DFT results

Crystal  Space group  System  lab value  Functional  Remark  Result
ScAl2N3 (scandium aluminum nitride)  P3m1  -  -  PET-OMAD-S (machine-learned potential)  -  cell volume per atom 11.7 Å³ per atom
ordered Mg0.5Zn0.5O  R-3m  ε_biax = +4.5% in the (0001) plane  -  PBE+D3(BJ)  -  strain energy E_s 39.99 meV atom⁻¹; half-trace of the in-plane stress tensor (compression negative) 13.36 GPa
V-Zn compound VZn3  Pm-3m  at a pressure of 2 GPa  -  PET-OMAD-S (machine-learned potential)  -  G_H 70.42 GPa; polycrystalline Young's modulus (Hill) 180.2 GPa; elastic constant C11 202.7 GPa; elastic constant C12 103.2 GPa; elastic constant C44 88.86 GPa; isotropic Poisson ratio (VRH) 0.280
Nb2MoB6 (niobium molybdenum boride)  R-3m  -  -  vdW-DF-C09  -  N(E) within ~0.4 eV of E_F 0.406 states/eV per atom; highest zone-center phonon frequency of the computed cell 843.4 cm⁻¹
thallium antimony telluride  R-3m  -  -  DFT (PBEsol)  -  bulk modulus B 37 GPa
titanium monoselenide  P-6m2  lattice parameters set to TiS values  -  r2SCAN+rVV10  -  N(E) within ~0.2 eV of E_F 0.157 states/eV per atom; Fermi velocity averaged over the Fermi surface 2.853 10⁵ m/s
ordered W0.875Mo0.125  Pm-3  -  -  DFT (r2SCAN)  doubtful  N(E) within ~0.2 eV of E_F 0.289 states/eV per atom
zinc-blende beryllium telluride  -  ε_biax = +0.75% in the (001) plane  unstrained BeTe (F-43m): smallest direct gap 4.2 eV  GW (G0W0 from PBE)  -  theoretical minimum vertical band gap 4.572 eV
C15 ZrV2  Fd-3m  -  volume 17.23 Å³/atom (diffraction)  DFT (r2SCAN)  -  cell volume per atom 16.4 Å³ per atom
zinc selenide  F-43m  lattice parameters set to ZnS values  unstrained ZnSe (phase not stated): band gap 2.82 eV (direct, low temperature)  PBE0@PBE  -  theoretical bandgap 3.85 eV
La-Ir compound LaIr2  Fd-3m  -  -  optB86b-vdW  doubtful  N(E) within ~0.2 eV of E_F 0.533 states/eV per atom
In-Au-Pt-Sn compound InAuPtSn  P3m1  -  -  DFT (r2SCAN)  -  min. optical phonon freq. at Γ (imag. as negative) 68.19 cm⁻¹